Calculated properties

compound	symmetry	system	functional	remark	result	expt.
MoIr3Co2	C2/m	-	HSE	-	magnetic moment 0.63 μB per atom	-
ZrHgS2	R-3m, No. 166	-	r²SCAN	-	electron effective mass 0.38 electron masses	-
TaP (tantalum phosphide)	I4_1md, No. 109	+3% (100) biaxial strain, out-of-plane dimension fixed	r²SCAN	-	energy relative to the unstrained cell 39.05 meV/atom; mean in-plane stress, positive in tension 12.60 GPa	-
Ga2Al4P3Sb3	P-4m2	-	HSE12s	-	electron effective mass 0.19 electron masses	-
Ba3OS2	P-3m1, No. 164	P-3m1 chemical order, 17% hetero-pairs	PBEsol+D3	doubtful: it includes the strain energy of another functional's geometry	formation energy -2.46 eV per atom	-
CoGaGe	P4/nmm, No. 129	biaxially strained by +2.4% in the (001) plane	rSCAN	-	density of states within about 0.2 eV of the Fermi level 0.324 states/eV per atom; spin polarisation near the Fermi level 7.26 %; largest spin moment on one atom 0.769 μB	-
Rh5Ag3	Pmm2, No. 25	-	AM05	-	density of states within about 0.2 eV of the Fermi level 1.462 states/eV per atom	-
VIrGe	P-42m, No. 111	lattice fixed to that of TaIrGe	r²SCAN	-	elastic constant C44 66.43 GPa; Poisson's ratio (Hill average) 0.277; longitudinal speed of sound in a polycrystal 4.551 km/s; transverse speed of sound in a polycrystal 2.529 km/s; elastic Debye temperature 318.3 K	-
La3In4Ge2	C2/m, No. 12	biaxially strained by +3% in the (001) plane	SCAN+rVV10	-	density of states within about 0.2 eV of the Fermi level 0.399 states/eV per atom	-
NaAg3HfTe4	P-43m	-	MACE-MPA-0 (machine-learned potential)	without LO-TO splitting	highest zone-center phonon 181 cm⁻¹	-
MnRuZnGa	F-43m, No. 216	parallel spin alignment	BEEF-vdW	-	density of states within about 0.4 eV of the Fermi level 0.490 states/eV per atom; spin polarisation near the Fermi level -30.82 %; largest spin moment on one atom 3.277 μB	-
rhombohedral LaCuO3	-	biaxially strained by +1% in the (0001) plane	SevenNet-0 (machine-learned potential)	-	energy relative to the unstrained cell 1.663 meV/atom; mean in-plane stress, positive in tension 2.253 GPa	-
Cr6GaP	Pm-3	-	r²SCAN	-	volume 11.3 Å³ per atom	-
Sn3Ge7Si2	Cm, No. 8	biaxially strained by +2% in the (010) plane	GFN1-xTB (tight binding)	-	volume 26.2 Å³ per atom	-
Ni2PtAl3	P3m1, No. 156	-	GGA-PBEsol	-	volume 13.4 Å³ per atom	-
Pb2SeS	P4/mmm	-	r²SCAN	-	calculated smallest direct gap 0.557 eV	PbS0.5Se0.5 (alloy, Fm-3m): band gap 0.33 eV (300 K)
TiAu2Ag6	C2/m, No. 12	-	r²SCAN	-	volume 17.2 Å³ per atom	-
TaZnAl2	I4/mmm, No. 139	-	HSE12s	-	lowest optical phonon at the zone centre (negative if imaginary) 101.5 cm⁻¹	-
SrZrF6	Fm-3m	-	r²SCAN	-	volume 21.8 Å³ per atom	-
Mn2Co3Zn	P-3m1, No. 164	-	GGA-PBEsol	-	volume 11.0 Å³ per atom	-
YV2Al4	I4/mmm, No. 139	-	MACE-MPA-0 (machine-learned potential)	-	volume 17.0 Å³ per atom	-
Ba5Mg6	P-6m2, No. 187	-	TPSS	doubtful: it includes the strain energy of another functional's geometry	formation energy -0.04 eV per atom	-
Ta4Os2NiPdSn4	I-4, No. 82	biaxially strained by +3% in the (001) plane	r²SCAN+rVV10	doubtful	electron effective mass 0.83 electron masses	-
MnBSn	P2_1/m, No. 11	-	optPBE-vdW	-	density of states within about 0.2 eV of the Fermi level 0.547 states/eV per atom	-